At the PET-MAD-S 1.6+D3(BJ) (machine-learned potential) level, In2SeS in P-6m2 shows an elastic stiffness constant C44 of 9.60 GPa and a Poisson's ratio from the Hill-averaged bulk and shear moduli of 0.278. At the PBE level, HfTiS4 in P21/m shows a volume per atom of 18.8 A^3/atom. At the PET-OMat-S (machine-learned potential) level, Sb₂FeGaO₆ in R3 ((0001) biaxial strain, ε = -3%) shows a volume per atom of 12.6 A^3/atom. At the PBE level, Lu₄HfO₄Se₄ in C2/m shows a crystallographic density D_x of 8.601 g/cm3, an average nearest-neighbor distance of 2.339 angstrom, a unit-cell parameter a of 15.38 angstrom, a cell parameter along the b axis of 3.665 angstrom, a unit-cell parameter c of 9.682 angstrom and a β angle of the conventional unit cell of 117.1 deg. According to PBE, BaSrIrO₄ in I4mm (ε = -4.5% along [100], all other strain components zero) has an average nearest-neighbor distance of 2.160 angstrom, a minimum first-shell coordination distance d_min of Ba of 2.554 angstrom and a maximum first-shell Ba–neighbour separation r_max of 2.942 angstrom. At the PBE level, Pb₂ZrTiO₆ (lead zirconate titanate 50/50) in P4/mmm (pressure: 3 GPa) shows a calculated bandgap energy of 1.54 eV. According to HSE06, In2V2O3S3 in C2 (spins ferromagnetic) has a magnetic moment of 0.40 μB/atom. At the GW (G₀W₀@PBE) level, PbClI in F-43m shows a calculated smallest direct gap of 3.503 eV. According to LDA, NbWMoS₆ in Cm (+3% (010) biaxial strain, out-of-plane dimension fixed) has an electronic density of states near the Fermi level (within about 0.2 eV) of 0.300 states/eV per atom. According to PBEsol, Ta₂NbN₃ in P6̄ has a unit-cell parameter a of 5.184 angstrom, a unit-cell parameter c of 2.895 angstrom, a crystallographic density D_x of 12.24 g/cm3 and an average nearest-neighbor distance of 2.073 angstrom. At the r²SCAN level, ScGaO₃ in Pm3̄m shows a bulk elastic modulus of 121 GPa. At the PET-MAD-S 1.6 (machine-learned potential) level, SnGe₅N₈ in I4̄ shows a volume per atom of 11.9 A^3/atom. At the AM05 level, Nb₂S₅ in I4/mmm shows an electronic density of states near the Fermi level (within about 0.2 eV) of 0.444 states/eV per atom. At the MACE-MPA-0 (machine-learned potential) level, Au₂CuSn₃ in P6₃/mmc shows a formation energy from the elements of -0.14 eV atom⁻¹. According to AM05, antifluorite Li2S in Fm-3m (-2% biaxial strain in the (001) plane) has a calculated bandgap energy of 3.24 eV. At the PBE+D3(BJ) level, In2Ga2Se3Te in P3m1 (-4.5% biaxial strain in the (0001) plane) shows a unit-cell parameter a of 3.789 angstrom, a unit-cell parameter c of 16.95 angstrom, a crystallographic density D_x of 5.780 g/cm3, an average nearest-neighbor distance of 2.566 angstrom, a minimum first-shell coordination distance d_min of Ga of 2.485 angstrom and a maximum first-shell Ga–neighbour separation r_max of 2.611 angstrom. At the GFN1-xTB (tight binding) level, GaB₅N₄As₂ in Amm2 shows a volume per atom of 12.4 A^3/atom. At the r2SCAN+rVV10 level, NaCl-type lanthanum mononitride (+1.2% [001] uniaxial strain) shows a strain energy of 1.452 meV atom⁻¹ and a stress along the uniaxial loading direction (positive for tension) of 2.106 GPa. At the vdW-DF-cx level, BN (boron nitride) in P6̄m2 (shear strain of +1.5% between the [11̄00] and [0001] directions) shows a strain energy of 0.052 meV atom⁻¹ and a shear stress of 0.126 GPa. According to PBEsol, CaH2 in P42/mnm (at 16 GPa) has a calculated bandgap energy of 0.97 eV. According to PBE, TiCr₃O₆ in R3 (shear strain of +1.5% between the [11̄00] and [0001] directions) has a magnetic moment of 0.20 μB/atom. At the MACE-MPA-0 (machine-learned potential) level, antiperovskite Fe₃GaC shows a longitudinal sound speed in the polycrystalline material of 6.881 km s⁻¹, a transverse elastic wave velocity in the polycrystal of 3.709 km s⁻¹ and an elastic Debye temperature θ_D of 557.6 K. At the r²SCAN level, AgCuIn₄ in I422 (+3% [001] uniaxial strain) shows a mean ε_trans of -1.148 %. According to PBE, SrPbZr₂O₆ in Pmm2 (-3.6% [010] uniaxial strain) (remark: doubtful: the result may have an error that comes from the set-up or the analysis) has a m_e* of 1.07 m₀. At the PBEsol level, HfTa₅C₆ in P3̄m1 (-1.2% [0001] uniaxial strain) shows a unit-cell parameter a of 3.169 angstrom, a unit-cell parameter c of 15.29 angstrom, a crystallographic density D_x of 14.43 g/cm3, an average nearest-neighbor distance of 2.223 angstrom, a minimum first-shell coordination distance d_min of C of 2.217 angstrom and a maximum first-shell C–neighbour separation r_max of 2.271 angstrom. According to r²SCAN, BaSc₂ZrO₆ in P4/mmm (at the lattice parameters of BaAl₂ZrO₆) (remark: doubtful) has a harmonic average of the effective mass of holes over crystal directions of 0.879 m₀. According to PBE, δ-tantalum mononitride in Fm3̄m has a volume per atom of 10.8 A^3/atom. Experiment gives TaN (P6/mmm) a volume of 11.31 Å³/atom (diffraction). At the r2SCAN+rVV10 level, WMoSe₄ in Pmma shows a m_e* of 0.66 m₀. According to PBEsol, Heusler MnNi₂Si has a unit-cell parameter a of 5.620 angstrom, a crystallographic density D_x of 7.498 g/cm3 and an average nearest-neighbor distance of 2.434 angstrom. According to PBEsol, Y₂PtZn in P4/mmm has an elastic stiffness constant C13 of 61.85 GPa, an elastic stiffness constant C33 of 117.4 GPa, an elastic stiffness constant C44 of 41.63 GPa, a Poisson's ratio from the Hill-averaged bulk and shear moduli of 0.304, a longitudinal sound speed in the polycrystalline material of 4.028 km s⁻¹ and a transverse elastic wave velocity in the polycrystal of 2.139 km s⁻¹. At the r²SCAN level, chernovite-(Y) (yttrium orthoarsenate) (+1.6% [100] uniaxial strain) shows a volume per atom of 13.3 A^3/atom. Experimentally, unstrained YAsO4 (I41/amd) has a volume of 12.40 Å³/atom (diffraction). At the PBEsol level, a two-dimensional crystal of InBiPBr (at the lattice parameters of InBiPCl) (remark: doubtful) shows a work function φ of 4.81 eV.